Compound, Symmetry, System, Method, Remark, Result, experimental value
AlSnIr2Zr2, P-6m2, constrained to the Zr2Ir2GaAl lattice, AM05, doubtful: it relaxed to a cell whose proportions differ from the given one's by over 8%, density of states within about 0.2 eV of the Fermi level 0.639 states/eV per atom, -
rubidium lead trichloride, R-3, -, r2SCAN+D3(BJ), doubtful: it includes the strain energy of another functional's geometry, formation energy -1.75 eV/atom, -
In2PbZrO6, R3, -, GW (G₀W₀@r2SCAN), -, calculated smallest direct gap 4.284 eV; median energy of the optical transitions 8.269 eV, -
AlBNP, P3m1, -, HSE, doubtful: it includes the strain energy of another functional's geometry, formation energy -0.31 eV/atom, -
cubic perovskite SrFeO3, Pm-3m, +1% biaxial strain in the (111) plane, r²SCAN, -, "density of states within about 0.2 eV of the Fermi level 0.157 states/eV per atom; spin polarisation near the Fermi level 24.18 %; largest spin moment on one atom 3.392 μB; energy relative to the unstrained cell 2.208 meV/atom; mean in-plane stress, positive in tension 3.434 GPa", "unstrained SrFeO3 (perovskite, Pm-3m): ordered moment = 2.7 μB (for Fe, 77 K, helical spin structure)"
ScBiO3, Cc, at 2.5 GPa, PET-MAD-S 1.6 (machine-learned potential), -, volume 13.4 Å³/atom, ScBiO3 (C2) at ambient pressure: volume = 13.73 Å³/atom (diffraction)
delta-WN, P-6m2, -, SCAN, doubtful: it includes the strain energy of another functional's geometry, energy relative to the Pnma structure 107.8 meV/atom, -
InIrCa2O6, C2/m, -, GGA-PBEsol, -, calculated band gap 0.00 eV, -